Computed values

trirutile MgTa2O6 by HSE → high-frequency dielectric constant 4.36, lowest optical phonon frequency at Γ 28 cm⁻¹, top of the phonon spectrum at Γ with the LO–TO correction applied 903 cm⁻¹
Zr2ZnIn3 [Cmmm, no. 65] by r²SCAN → B_0 95 GPa
Sc5Si2Sb2 [Cmce, no. 64] by r²SCAN → ρ_calc 4.50 g/cc, cohesive energy (E_coh) 4.82 eV atom⁻¹, density of states at the Fermi energy 0.719 per eV per atom
HfTeO5 [C2/c, no. 15], ion: O, by: vacancy, directions: 3 by a learned potential (on structures that it relaxed and DFT didn't) → E_m(V_O) for 3D percolation (MLIP) 2.38 eV
Ti2GeN [P63/mmc] by GGA-PBEsol → V/N 12.5 Å^3/atom
Hf2AuSb3 [P-4m2] by r²SCAN → ΔE_f -0.47 eV atom⁻¹
SrPb2O3 [Pnma, no. 62] by DD-r2SCANH with spin-orbit coupling → calculated band gap 2.91 eV
TmNiIn4 [Cmcm, no. 63], (112) surface plane by r²SCAN → r²SCAN adsorption energy E_ads of molecularly adsorbed H2S -0.97 eV
Cs2AsP2 [Fmmm, no. 69] by r2SCAN+rVV10 → total magnetic moment per atom 0.00 μ_B/atom
Fe2Co3Ge [P-3m1], (10-12) surface by r²SCAN → E_surf 2.19 J/m²
Ga2SiS [I-42d, no. 122] by r2SCAN+rVV10, for its lowest face → surface energy 0.89 J/m², ionization potential of the surface 5.34 eV
RbNdW2O8 [C2/c] by r²SCAN → elongation of the Wulff shape 1.253, particle flatness (Wulff model) 1.11, Wulff area fraction of the main facet family 36 %, area-weighted mean surface energy from the Wulff construction 0.69 J/m², E_form (5 nm NP) -2.673 eV atom⁻¹, equilibrium morphology sphericity 0.91
SmPd2Si [Pnma], (101) surface by the study of a molecule's splitting in DFT (r2SCAN, on a path from the gas that only a learned potential relaxed) (remark: on (101)) → DFT-r2SCAN reaction barrier for H2S dissociation starting from the free molecule and clean surface 0.00 eV
8H-SiC [P6_3mc, no. 186], point defect F_{i} by the study of a defect in DD-RSH-CAM (with r2SCAN's lattice and size correction) → depth of the defect donor level below the conduction band edge (DD-RSH-CAM functional) 1.79 eV, DD-RSH-CAM acceptor transition level of the defect relative to the valence band maximum 1.10 eV, distance of the deepest charge transition level from the closer band edge, calculated with DD-RSH-CAM 1.10 eV
LaMnFeGe2 [I-4m2, no. 119] by r²SCAN → largest local moment 3.55 μB, volume magnetization μ_0M 0.00 T, spin polarization ratio at the Fermi energy (absolute value) 0.00 %, E(lowest non-FM order) − E(FM) -60 meV per magnetic atom
CsYZnTe3 [Cmcm, no. 63] by r2SCAN+rVV10 → ΔE_f -1.31 eV atom⁻¹
MgZrN2 [R-3m, no. 166], point defect V_{N}⁰ by r²SCAN → total magnetic moment change ΔM upon vacancy formation 0.00 μB
CaWO4 [I41/a] by DD-RSH-CAM with spin-orbit coupling → calculated band gap 7.31 eV
Pr2Ti3O8Br2 [Pbcn] by r²SCAN → ρ_calc 5.18 g/cc, E_hull (compound itself excluded from the hull) 15 meV atom⁻¹
K2ZnSe2 [Ibam, no. 72] by DD-r2SCANH with spin-orbit coupling → calculated band gap 4.16 eV [lab value: band gap = 3.4 eV (powder, diffuse reflectance)]
KAg2TaSe4 [Ama2, no. 40] by DD-RSH-CAM with spin-orbit coupling → calculated band gap 3.08 eV
Ti3NbN4 [Pm-3m] by r²SCAN → B_0 305 GPa
Heusler Co2NbAl [Fm-3m, no. 225], (110) surface plane, slab: large by learned potential, on a structure that it relaxed and DFT didn't → machine-learning force field (MLFF) adsorption energy ΔE_ads of C at a geometry relaxed only with the MLFF 0.956 eV, MLIP adsorption energy of CH3 at the MLIP-relaxed geometry, without DFT relaxation 0.10 eV, C adsorption energy minus CH3 adsorption energy from a machine-learned potential (geometry optimised with that potential, not DFT) 0.86 eV
cubic BAs, (331) surface plane by r2SCAN+rVV10 (remark: may be polar) → E_surf 2.11 J/m²
Sc5Si6 [Cmmm, no. 65] by a learned potential, on slabs that it relaxed and DFT didn't → weighted surface energy ⟨γ⟩ from the Wulff construction (slabs optimised with an ML potential, not with DFT) 1.37 J/m², area fraction of the dominant facet family in the Wulff shape (MLIP-relaxed slabs, no DFT relaxation) 40 %, Wulff shape flatness (MLIP-relaxed slabs, no DFT relaxation) 1.003, Wulff shape elongation (MLIP-relaxed slabs, no DFT relaxation) 1.13, ECS sphericity from MLFF-relaxed slabs without DFT relaxation 0.92
Ba7U7O24 [P1, no. 1] by r2SCAN+U → ΔE_f -3.47 eV atom⁻¹
Ta2Te [P4/nmm, no. 129] by r²SCAN → surface energy γ of the lowest-energy face in its most stable termination 0.09 J/m², work function Φ for the most stable facet and termination 3.74 eV
LiRhGe [P4/nmm], (001) surface by r²SCAN → H adsorption energy (r2SCAN) -0.03 eV, energy of adsorption of CH3 (r²SCAN meta-GGA) 0.53 eV, atomic hydrogen adsorption energy minus CH3 adsorption energy from the r²SCAN meta-GGA -0.56 eV
silver subfluoride (Ag2F), (0001) surface plane by r2SCAN+rVV10 → E_surf 1.01 J/m²
PdSeO3 [P21/m] by r²SCAN → electron effective mass for density of states calculations 5.76 m_0, density of states effective mass of holes m_dh 2.85 m_0, smallest splitting between the lowest and next conduction bands near the conduction band minimum 0.00 eV, lightest principal electron mass 1.11 m_0, electron effective mass in the heaviest direction 9.19 m_0, magnitude of the exchange splitting of the conduction band edge 0.00 eV
Na4BaTi2Si10B2O30 [P-1, no. 2], (01-1) surface plane by r²SCAN → E_surf 1.04 J/m²
BaLaPd2Sb2 [P-3m1, no. 164] by r²SCAN → ΔE_f -1.17 eV atom⁻¹